DFT results

HISS gives trigonal Pb2FeC6N6 in P-3 a theoretical direct band gap of 5.329 eV.
TASK predicts that a (11-20) slab of radium oxide (RaO) (t ≈ 12 Å, outermost Ra atoms replaced with Ba) (remark: doubtful) has a theoretical direct band gap of 1.521 eV.
HISS predicts that the (11-20) surface of InGaF6 in R-3 (5.2 Å film) has a theoretical direct band gap of 7.286 eV.
sX-LDA predicts that the (001) surface of KICl2 in C2/c (4.3 Å film) has a theoretical direct band gap of 3.536 eV.
HSE06 hybrid DFT predicts that the (10-10) surface of MgCd2Se3 in P-3m1 (10.3 Å film) has a theoretical direct band gap of 1.244 eV.
HSE06 hybrid DFT gives the (11-20) surface of FrYO2 in P63/mmc (7.1 Å film) a theoretical direct band gap of 2.750 eV.
HSE06 hybrid DFT gives a (010)-oriented surface of orthorhombic Mg2CaS3 in Immm (8.1 Å slab) a theoretical direct band gap of 4.100 eV.
rVV10 predicts that a free-standing 2D crystal of rhombohedral VTe2H in R3m (layer count 3) has a theoretical direct band gap of 1.063 eV.
HSE06 hybrid DFT gives orthorhombic ZnMgSe2 in Pmc21 a theoretical direct band gap of 2.917 eV.
GW (G0W0@r2SCAN) gives Ca5MgS6 in C2/m a theoretical direct band gap of 5.029 eV.
HSEsol predicts that a (010)-oriented surface of orthorhombic HgCd3S4 in Pmn21 (14.3 Å slab) has a theoretical direct band gap of 1.896 eV.
GW (G0W0@r2SCAN) gives a (100)-oriented surface of tetragonal GaIn2As2Sb in I-4m2 (4.3 Å slab) a theoretical direct band gap of 2.013 eV.
HSE06 hybrid DFT gives a (11-20)-oriented surface of trigonal SnPbMgSe3 in P3m1 (8.3 Å slab) a theoretical direct band gap of 2.170 eV.
In the lab, Sc2S3 (Fddd) shows an optical gap of 2.53 eV (at an unstated temperature, by diffuse reflectance, on a powder). HSE06 hybrid DFT gives a (010)-oriented surface of monoclinic scandium(III) sulfide (Sc2S3) in C2/c (21.7 Å slab) a theoretical direct band gap of 2.152 eV.
HSE06 hybrid DFT gives a (010)-oriented surface of monoclinic Ga3P2As in Cc (17.5 Å slab) a theoretical direct band gap of 2.050 eV.
HSE06 hybrid DFT gives a (001)-oriented surface of tetragonal NbTl2CsTe4 in I-42m (9.0 Å slab) a theoretical direct band gap of 2.481 eV.
HSE06 hybrid DFT gives a (010)-oriented surface of monoclinic In2Sr3As4 in C2/m (8.7 Å slab) a theoretical direct band gap of 1.079 eV.
HISS predicts that a (001)-oriented surface of orthorhombic CdPb2Te3 in Immm (13.2 Å slab) has a theoretical direct band gap of 1.274 eV.
vdW-DF-C09 gives a (10-10)-oriented surface of hexagonal lithium iodate (LiIO3) in P63 (9.4 Å slab) a theoretical direct band gap of 3.739 eV.
HISS predicts that the (100) surface of MgZn5O6 in C2/m (12.8 Å film) has a theoretical direct band gap of 3.578 eV.
HSE06 hybrid DFT gives the (11-20) surface of Ga3AlP3Sb in R3m (9.9 Å film) a theoretical direct band gap of 1.540 eV.
In the lab, bulk ZnMoO4 (wolframite, P2/c) shows a band gap of 3.22 eV. HSE06 hybrid DFT predicts that a (001)-oriented surface of β-zinc molybdate (9.7 Å slab) has a theoretical direct band gap of 4.802 eV.
As measured, bulk SiSbTe3 (R-3) has a band gap of 0.6 eV (powder, optical absorption edge). vdW-DF2 gives a free-standing 2D crystal of rhombohedral SiSbTe3 in R-3 (layer count 2) a theoretical direct band gap of 1.151 eV.
HISS predicts that the (10-10) surface of Rb2AgRhCl6 in P-3m1 (12.0 Å film) has a theoretical direct band gap of 3.740 eV.
HSE12s gives a (010)-oriented surface of monoclinic AlCs6Sb3 in P21/m (6.4 Å slab) a theoretical direct band gap of 0.572 eV.
HSE06 hybrid DFT predicts that a (11-20)-oriented surface of hexagonal PbMgSSe in P-6m2 (10.0 Å slab) has a theoretical direct band gap of 1.698 eV.
HSE06+D3(BJ) predicts that a sheet of Pd2GeO6 in C2/m (1 layer) has a theoretical direct band gap of 3.531 eV and a harmonic mean of the directional hole effective masses of 5.296 m0.
HSE06 hybrid DFT gives a (100)-oriented surface of orthorhombic ZrCa2O4 in Pbam (14.2 Å slab) a theoretical direct band gap of 3.807 eV.
HISS gives a (010)-oriented surface of orthorhombic Zn3Mg2S4Se in Imm2 (7.8 Å slab) a theoretical direct band gap of 3.897 eV.
r2SCAN meta-GGA gives orthorhombic BiBa2KO5 in Immm a theoretical direct band gap of 2.028 eV.
Measurements on bulk GeI2 (P-3m1) find a band gap of 2.59 eV (optical measurement). r2SCAN+rVV10 predicts that a free-standing 2D crystal of rhombohedral germanium diiodide (GeI2) in R-3m (layer count 2) has a theoretical direct band gap of 2.515 eV.
r2SCAN+rVV10 gives a (010)-oriented surface of orthorhombic Na2CsH2F in Immm (4.6 Å slab) a theoretical direct band gap of 3.975 eV.